formula, space group, functional, bulk modulus B [GPa], experimental value
monoclinic Mg35Mn4GeO40, "C2/m, no. 12", r2SCAN+U, 164, -
LaPd3S4, Pm-3n, DFT-r2SCAN, 108, -
orthorhombic ordered Zr2Si2AsSe0.5S0.5, "Amm2, no. 38", DFT-r2SCAN, 122, -
orthorhombic Hf3NiPt2, "Cmcm, no. 63", DFT-r2SCAN, 180, -
orthorhombic Pa3GeSe2, "Immm, no. 71", r2SCAN+D4, 120, -
tetragonal ScHfCN, "P4/nmm, no. 129", DFT-r2SCAN, 228, -
Lu8InAl7O24, P-1, DFT-r2SCAN, 214, -
triclinic ordered Li2Hg0.5Cd0.5SnS4, "P1, no. 1", r2SCAN+rVV10, 22, -
hexagonal Ti3Ga2N2, "P6_3/mmc, no. 194", DFT-r2SCAN, 163, -
KAl4O2N3, P-4m2, r2SCAN+rVV10, 139, -
tetragonal Sc6Al4N3, "P4/mmm, no. 123", DFT-r2SCAN, 111, -
Y2MgGeO6, P21/c, DFT-r2SCAN, 181, -
monoclinic ordered Sr0.25Ca0.75Mn2O4, "Pm, no. 6", r2SCAN+U, 135, -
orthorhombic Zr8TiTa3Pd32Al14, "Cmm2, no. 35", DFT-r2SCAN, 171, -
crocoite (lead chromate), -, DFT-r2SCAN, 48, "bulk modulus 57 GPa (powder, 295 K, X-ray diffraction in a diamond cell)"
monoclinic Tl2HgCdInTa3O14, "C2/c, no. 15", r2SCAN+rVV10, 172, -
tetragonal BiZn2Ta3O12, "P-42_1m, no. 113", DFT-r2SCAN, 187, -
trirutile iron tellurate, -, DFT-r2SCAN, 200, -
monoclinic Ga2Te2S, "Cc, no. 9", r2SCAN+rVV10, 30, -
triclinic ordered MnCoGe0.5Si0.5, "P1, no. 1", DFT-r2SCAN, 157, -
trigonal CaGe2 (calcium digermanide), "P-3m1, no. 164", DFT-r2SCAN, 57, -
orthorhombic PdAl3, "Cmcm, no. 63", DFT-r2SCAN, 111, -
WPt4, I4/m, DFT-r2SCAN, 297, -
monoclinic InAlOTe2, "Cm, no. 8", r2SCAN+rVV10, 20, -